According to r2SCAN, orthorhombic Li2SiSe3 (Cmc2_1) has an E_form of -1.01 eV per atom.
According to r²SCAN+U, johannsenite (MnCaSi2O6) has an E_form of -3.04 eV per atom. In the lab, it shows a formation enthalpy of -2947.2 kJ/mol (clinopyroxene, 298 K).
According to HSEsol, trigonal trimagnesium dibismuthide has an E_form of -0.34 eV per atom. Experiment gives Mg3Bi2 (P-3m1) a formation enthalpy of -36.5 kcal/mol.
At the r2SCAN level, Mn4FeAl3 (I4/mmm) shows an E_form of -0.22 eV per atom.
At the r²SCAN+rVV10 level, KLaGeS4 (P21) shows an E_form of -1.53 eV per atom.
At the r2SCAN level, rhombohedral MoW3TiC5 (R3m) shows an E_form of -0.33 eV per atom.
According to r²SCAN+rVV10, SrThF6 (I41/a) has an E_form of -4.20 eV per atom.
According to r2SCAN, rhombohedral Cr2MnNiO6 (R3) has an E_form of -2.07 eV per atom.
According to r2SCAN, tetragonal Bi4Pd3Nd3 (P-4m2) has an E_form of -0.86 eV per atom.
According to r²SCAN+rVV10, monoclinic indium sesquitelluride (In2Te3) (Cc) has an E_form of -0.42 eV per atom. As measured, In2Te3 (F-43m) has a formation enthalpy of -191.7 kJ/mol.
At the r2SCAN level, rhombohedral Pt2IrLi6 (R-3m) shows an E_form of -0.40 eV per atom.
At the r²SCAN+rVV10 level, hexagonal rubidium manganese tribromide (RbMnBr3) (P6_3/mmc) shows an E_form of -1.56 eV per atom.
At the r2SCAN level, monoclinic AlCdGeN3 (Cc) shows an E_form of -0.62 eV per atom.
According to r2SCAN, orthorhombic ReBaO4Br (Pmn2_1) has an E_form of -2.30 eV per atom.
According to r2SCAN, trigonal AlCo2GeSi (P3m1) has an E_form of -0.30 eV per atom.
According to r2SCAN, cubic IrFeTi2 (Fm-3m) has an E_form of -0.67 eV per atom.
At the r2SCAN level, monoclinic AgTbBaS3 (C2/m) shows an E_form of -1.90 eV per atom.
According to r2SCAN, hexagonal Al5AuLu3 (P-62m) has an E_form of -0.62 eV per atom.
At the r2SCAN level, cubic SnVMn2 (Fm-3m) shows an E_form of -0.18 eV per atom.
At the r2SCAN level, Cs2BiCuBr6 (Fm-3m) shows an E_form of -1.26 eV per atom.
At the r2SCAN level, rhombohedral calcium manganese oxide (CaMnO3) (R-3c) shows an E_form of -2.61 eV per atom. In the lab, CaMnO3 (Pnma) shows a formation enthalpy of -1238 kJ/mol (powder).
According to r2SCAN, monoclinic Mn2BiCaO6 (P2_1/m) has an E_form of -2.16 eV per atom.
According to r2SCAN, LuSc3N4 (Pm-3m) has an E_form of -2.13 eV per atom.
According to r2SCAN, monoclinic NbRhSr2O6 (P2_1/c) has an E_form of -2.68 eV per atom.
At the r2SCAN level, EuIr3P (P4/nmm) shows an E_form of -0.68 eV per atom.
According to r2SCAN, rhombohedral AlFeO3 (R3c) has an E_form of -2.46 eV per atom.
According to r2SCAN, monoclinic strontium diiodide (SrI2) (C2/m) has an E_form of -1.94 eV per atom. When SrI2 (Pbca) is measured, the formation enthalpy is -562 kJ/mol, or -1.94 eV/atom (quoted from a thermochemical compilation).
At the HSE06 level, NiMnTeO6 (P42nm) shows an E_form of -1.31 eV per atom.
According to HSEsol, cubic CdBa3S4 (I-43m) has an E_form of -1.84 eV per atom.
At the r2SCAN level, hexagonal Cr2ZnSe4 (P6_3mc) shows an E_form of -0.83 eV per atom.
At the r2SCAN level, cubic AlMnNa2H6 (Fm-3m) (nonmagnetic calculation) shows an E_form of -0.04 eV per atom.
At the r2SCAN level, salesite (copper(II) hydroxide iodate) shows an E_form of -0.60 eV per atom.